Formula & Space group & System & Functional & Result & experimental value \\
\hline
CsF2O5TaW(010) & Cm & - & r²SCAN+rVV10 & surface energy 1.08 J/m² & - \\
B4Mn4Si & Immm & - & r2SCAN & volume 8.7 Å³ per atom & - \\
C2O2Ti3 & R-3m & - & r2SCAN & volume 10.8 Å³ per atom & - \\
BaCuSi2O6 & Pc & - & HSE06 & volume 14.0 Å³ per atom & BaCuSi2O6 (I41/acd): volume = 13.86 Å³/atom (diffraction) \\
C3GeTa4(01-18) & R-3m & - & r2SCAN & surface energy 1.91 J/m² & - \\
CaMg2Se3 & P-3m1 & - & DD-RSH-CAM with spin-orbit coupling & calculated band gap 3.62 eV & - \\
C3GaHf2Sc2 & R-3m & - & r2SCAN & density 7.78 g/cm³; energy above competing phases 31 meV/atom; cohesive energy 6.67 eV/atom; states at Fermi level 0.34 per eV per atom & - \\
Ag2Pt & P63/mmc & - & r2SCAN & density 13.92 g/cm³; energy above competing phases 6 meV/atom; cohesive energy 3.86 eV/atom; states at Fermi level 0.35 per eV per atom & - \\
P3RbSi2 & C2/c & - & r2SCAN & bulk modulus 45 GPa & - \\
Cu3Ga & P63/mmc & - & r²SCAN+rVV10 & volume 12.0 Å³ per atom & - \\
Ta9Nb7C12N6 & P-31m & (0001) surface & r2SCAN & work function 3.47 eV & - \\
Mn16TeSe15 & I-43m & - & HSE06 & largest atomic moment 4.40 μB; magnetisation 0.00 T; lead of parallel spins over the best other order -89 meV per magnetic atom & - \\
GaRbSe2 & C2/c & - & HSE06 & calculated band gap 2.92 eV & - \\
B2O3 & P-6 & - & r2SCAN & formation energy -2.50 eV per atom & B2O3 (hexagonal, P3121): formation enthalpy = -1272 kJ/mol \\
Cd2P5 & F-43m & - & r2SCAN & density 4.07 g/cm³; energy above competing phases 46 meV/atom; cohesive energy 2.86 eV/atom & - \\
CN2Re6Ru & P-6m2 & - & r2SCAN & bulk modulus 407 GPa & - \\
BN & R3m & start: r²SCAN & GW (G₀W₀@r²SCAN) & calculated band gap 7.95 eV & BN (phase not stated): band gap = 5.9 eV (298 K) \\
Ba4Zr3TiO12 & I4mm & - & r2SCAN & volume 14.3 Å³ per atom & - \\
MgGaF5 & C2/c & - & r2SCAN & formation energy -3.26 eV per atom & - \\
BaInMg(001) & P4/nmm & - & r2SCAN & work function 2.04 eV & - \\
SSeTi & Imma & - & r2SCAN & magnetic moment 0.00 μB per atom & - \\
Na2SrMg(PO4)2 & C2/c & - & r2SCAN & magnetic moment 0.00 μB per atom & - \\
O8Rb5Sc4 & Cmmm & - & r²SCAN+rVV10 & density 3.21 g/cm³; energy above competing phases 111 meV/atom; cohesive energy 5.30 eV/atom; states at Fermi level 0.07 per eV per atom & - \\
La & Fm-3m & - & PBEsol & formation energy 0.06 eV per atom & - \\
As3KO12Th2 & C2/c & - & r2SCAN & shear modulus 42 GPa; Young's modulus 107 GPa & - \\
O5Rb2Ti2 & C2/m & - & HSE06 & calculated band gap 5.15 eV & - \\
AsBa3O4RhSc & P4/nmm & - & r²SCAN+rVV10 & magnetic moment 0.00 μB per atom & - \\
O21P4W4 & P1 & - & r²SCAN+U & magnetic moment 0.07 μB per atom & - \\
Ga3Al2O6(AsO4) & R-3 & - & r2SCAN & formation energy -2.23 eV per atom & - \\
Al3F12Sc & R-3c & ion: F, by: vacancy, directions: 3 & r²SCAN (on a learned potential's structures, which DFT didn't relax again where its forces were small, with any size correction from that potential's own relaxations) & migration barrier for F by vacancies in all three directions 0.52 eV & - \\
Ni13V3Zn2 & Cmmm & - & r2SCAN & bulk modulus 216 GPa & - \\
Cu4GeNi(01-14) & P-3m1 & ISPIN = 1 & r2SCAN & surface energy 1.41 J/m² & - \\